How well do first-principles methods describe K2MgCr2O8·2H2O (P-1)?

Density
- calculated, r2SCAN+rVV10: 2.71 g/cm³
- calculated, r²SCAN: 2.65 g/cm³
- lab: 2.59 g/cm³ (triclinic)

Volume
- calculated, r2SCAN+rVV10: 11.93 Å³/atom
- calculated, r²SCAN: 12.23 Å³/atom
- lab: 12.42 Å³/atom (diffraction)